Calculated properties

formula & space group & case & method & remark & result & observed \\
\hline
sodium tetrasulfide (NaS2) & P63/mmc & - & RPBE+D3 & - & mean atomic volume 20.3 A^3/atom & NaS2 (I-42d): volume = 22.62 Å³/atom (diffraction) \\
ScGe2SbTe5 & P3m1 & +3% biaxial strain parallel to (0001), zero out-of-plane strain & hybrid DFT (HSE06) & - & theoretical electronic band gap 0.68 eV & - \\
BaAl2Si2O8 & P-3 & - & SevenNet-l3i5 (machine-learned potential) & - & enthalpy of formation -3.03 eV/atom & BaAl2Si2O8 (phase not stated): formation enthalpy = -4222.1 kJ/mol (298 K) \\
thallium monoselenide (TlSe) & I4/mcm & - & DFT (LDA) & doubtful & elastic constant C44 13.38 GPa; Poisson's ratio from the Hill-averaged bulk and shear moduli 0.310; polycrystalline longitudinal elastic wave velocity vl 2.487 km/s; speed of sound (shear waves, polycrystal) 1.306 km/s; elastic Debye temperature θD 146.1 K & Debye temperature = 180 K (tetragonal) \\
PtTaSe4 & P2/m & at a pressure of 6 GPa & PBE+D3(BJ) & - & mean atomic volume 19.6 A^3/atom & - \\
ZrBaTe3 & P63/mmc & - & DFT (PBEsol) & - & near-Fermi-level density of states (DOS, window half-width ≈ 0.2 eV) 0.404 states/eV per atom & - \\
GaBP2 & R3m & - & DFT (LDA) & - & lowest Γ-point phonon frequency excluding acoustic modes (imaginary reported as negative) 127.7 cm^-1 & - \\
SnWSe4 & - & nanosheet & HSE03 & doubtful: this k-mesh is coarse for a metal & E_vac − EF 5.32 eV & - \\
SbScSe2Te & - & nanosheet & DFT (PBE) & without LO-TO splitting & ω_max(Γ) 248 cm^-1 & - \\
alpha-bismuth ferrite & - & -1% strain applied along the [0001] axis & PBE+U & - & magnetic moment 0.00 μ_B/atom & BiFeO3 (perovskite): saturation moment per atom = 0.01 μB (in a saturating field, 5 K, weak ferromagnetism of canted antiferromagnet, epitaxial film, SQUID magnetometry) \\
lithium manganese(III) oxide (LiMnO2) & C2/m & at a pressure of 10 GPa & DFT (PBEsol) & - & magnetic moment 0.99 μ_B/atom & - \\
Cd2Zn6S7Se & P3m1 & +0.8% biaxial strain in the (0001) plane & DFT (PBEsol) & doubtful & lattice strain perpendicular to the (0001) planes -0.502 % & - \\
ordered Ta0.75Nb0.25C & Pmm2 & - & DFT (r2SCAN) & - & near-Fermi-level density of states (DOS, window half-width ≈ 0.2 eV) 0.804 states/eV per atom & - \\
NiPdGeSi & Pmc21 & +2.4% strain applied along the [100] axis & PET-OMat-S (machine-learned potential) & - & mean atomic volume 14.4 A^3/atom & - \\
CrScH2 & Pmmm & at the lattice parameters of ScVH2 & DFT (PBE) & - & magnetic moment 0.49 μ_B/atom & - \\
Pd3Pt2Fe2 & I4/mmm & - & DFT (r2SCAN) & - & magnetic moment 1.11 μ_B/atom & - \\
ScGe2GaTe5 & P3m1 & - & DFT (LDA) & - & near-Fermi-level density of states (DOS, window half-width ≈ 0.2 eV) 0.370 states/eV per atom & - \\
Nb2Zn2Co2O9 & P-3c1 & - & DFT (r2SCAN) & - & largest on-site spin moment 2.670 μB & - \\
InAlBN3 & Cmcm & - & rev-vdW-DF2 & - & theoretical minimum direct energy gap 1.213 eV & - \\
GeSi7 & Pm & +1.2% uniaxial strain along [001] & DFT (r2SCAN) & - & mean atomic volume 20.6 A^3/atom & - \\
NbNiSi & F-43m & -1.5% biaxial strain in the (111) plane & DFT (PBE) & - & near-Fermi-level density of states (DOS, window half-width ≈ 0.2 eV) 0.943 states/eV per atom; mean carrier speed at the Fermi energy 3.092 10⁵ m/s; strain energy 6.166 meV/atom; avg. in-plane stress (+ = tension) -4.320 GPa & - \\
orthorhombic MgSiN2 & Pna21 & +2.4% shear strain between [001] and [010] & WC & - & harmonic mean of the directional hole effective masses 1.374 m0 & - \\
VTa2C3 & C2/m & ordered variant in C2/m & SCAN & doubtful: it includes the strain energy of another functional's geometry & ΔE vs. Immm order -1.127 meV/atom & - \\
titanium nitride (TiN) & - & - & DFT (PBE) & - & K0 273 GPa & bulk modulus = 318 GPa (rock-salt) \\